At the MS2 level, elemental rhodium shows an isotropic shear modulus of 175 GPa, an isotropic Young's modulus of 439 GPa, an isotropic Poisson's ratio of 0.254, a stiffness matrix element C11 of 474 GPa, a stiffness matrix element C12 of 208 GPa and a stiffness matrix element C13 of 208 GPa. Measurements on Rh (Fm-3m) find a shear modulus of 150 GPa (fcc, 293 K), a Young's modulus of 372 GPa (298 K), a Poisson's ratio of 0.26 (fcc, 298 K, annealed), a C11 of 412.6 GPa (single crystal, 300 K) and a C12 of 194 GPa (fcc, 300 K).